With DFT (PBEsol), we obtain for monoclinic Au6Sn5 in C2/c (ε_biax = +0.75% in the (001) plane) a volume of 22.1 Å³/atom.
With PBEsol+D3(BJ), we obtain for RbZnSeH in R-3m a volume of 21.5 Å³/atom.
With DFT-LDA, we obtain for B19 VPt (+3.6% strain applied along the [100] axis) a volume of 13.8 Å³/atom. When unstrained VPt (P4/mmm) is measured, the volume is 14.08 Å³/atom (diffraction).
With MACE-MPA-0 (machine-learned potential), we obtain for trigonal HfZrSiO6 in P3m1 a volume of 10.1 Å³/atom.
With MACE-MPA-0 (machine-learned potential), we obtain for Ta3CdN in Cmcm a volume of 15.7 Å³/atom.
With DFT (r2SCAN), we obtain for chalcopyrite copper gallium telluride in I-42d a volume of 27.3 Å³/atom.
Calculations on monoclinic Nb3VPt4Si4 in Pm with DFT (r2SCAN) yield a volume of 15.0 Å³/atom.
With DFT (r2SCAN), we obtain for Tl3NaS2 in P-4m2 a volume of 30.5 Å³/atom.
With PET-OMat-S (machine-learned potential), we obtain for trigonal Cr5W4 in P-3m1 a volume of 13.7 Å³/atom.
With PET-OMAD-S (machine-learned potential), we obtain for monoclinic RbAgCdS2 in P2/c a volume of 26.0 Å³/atom.
Calculations on wurtzite SnC in P63mc with PET-MAD-S 1.6 (machine-learned potential) yield a volume of 16.1 Å³/atom.
Calculations on MgHfO3 in P4mm with DFT (r2SCAN) yield a volume of 13.5 Å³/atom.
Calculations on HfMn2Zn3 in P4/mmm with MACE-MPA-0 (machine-learned potential) yield a volume of 15.3 Å³/atom.
Calculations on trigonal ordered Ga0.25Al0.75As0.25Sb0.75 in P3m1 with DFT (PBEsol) yield a volume of 27.7 Å³/atom.
Calculations on trigonal InGa4AlN6 in P3 (-1.5% strain applied along the [0001] axis) with DFT-LDA yield a volume of 11.7 Å³/atom.
Calculations on trigonal PtSnMoS6 in P3m1 with r2SCAN+rVV10 yield a volume of 20.0 Å³/atom.